Calculated properties

compound & symmetry & case & theory & remark & result & experiment \\
\hline
W$_2$IrCo$_5$ & Amm2, orthorhombic & - & DFT (PBEsol) & - & formation energy -0.16 eV/atom & - \\
SrCoSO & Cmcm & - & DFT (PBE) & not the ground state & formation energy -1.45 eV/atom & - \\
alpha-GaPO4 & P3121 & -1.5% biaxial strain in the (0001) plane & HSE06@PBE & - & theoretical smallest direct gap 6.484 eV & unstrained GaPO4 (P3121): band gap = 7.1 eV \\
anatase titania & I4$_1$/amd, tetragonal & under +4.5% shear between [100] and [001] & rigid-ion Morse (force field) & - & lowest optical phonon at the zone centre (negative if imaginary) 256.9 cm⁻¹ & - \\
Li2TaNbO6 & R3 & +2.4% biaxial strain in the (0001) plane, other dimensions held & PET-MAD-S 1.6 (machine-learned potential) & - & energy relative to the unstrained cell 12.81 meV/atom; mean in-plane stress, positive in tension 7.453 GPa & - \\
epsilon-indium(II) selenide & - & (0001) biaxial strain, ε = -1.5% & HSE03 & - & theoretical band gap 1.19 eV & unstrained InSe (P-6m2): band gap = 1.31 eV (4 K, near-band-edge photoluminescence peak) \\
FeCoPt$_2$ & I-4m2, tetragonal & - & r2SCAN meta-GGA & - & density of states within about 0.2 eV of the Fermi level 0.660 states/eV per atom; mean Fermi velocity 3.530 10⁵ m/s; spin polarisation near the Fermi level -52.58 %; largest spin moment on one atom 3.257 μB & - \\
L11 PtCu & - & - & BLYP & - & density of states within about 0.2 eV of the Fermi level 0.454 states/eV per atom; mean Fermi velocity 7.081 10⁵ m/s & - \\
HfSSe & - & 2D slab & r2SCAN meta-GGA & doubtful & electron affinity 4.91 eV & - \\
B2 ZnPd & Pm-3m & - & r2SCAN meta-GGA & - & density of states within about 0.2 eV of the Fermi level 0.404 states/eV per atom; mean Fermi velocity 7.009 10⁵ m/s & - \\
TiSi$_5$C$_6$ & P3m1, trigonal & - & DFT (PBEsol) & - & lowest optical phonon at the zone centre (negative if imaginary) 88.27 cm⁻¹ & - \\
nickel tantalate (NiTa$_2$O$_6$) & P4$_2$/mnm, tetragonal & magnetic ordering: ferromagnetic & DFT-LDA & - & formation energy -2.69 eV/atom & - \\
SnMn3O7 & P21/m & - & r2SCAN meta-GGA & - & magnetic moment 0.92 μB/atom & - \\
MgSnZn$_2$O$_4$ & P-42m, tetragonal & uniaxial strain ∥ [001]: -0.8% & PBE+D3 & doubtful: it includes the strain energy of another functional's geometry & energy relative to the unstrained cell 0.188 meV/atom & - \\
Ni$_4$Bi$_3$Sb & P-3m1, trigonal & P-3m1-ordered, unlike-pair fraction 50% & MACE-MPA-0 (machine-learned potential) & - & volume 19.4 Å³/atom & - \\
cinnabar-type mercuric telluride & - & (0001) biaxial strain, ε = +1.5% & DFT (PBEsol) & - & lowest optical phonon at the zone centre (negative if imaginary) 21.09 cm⁻¹ & - \\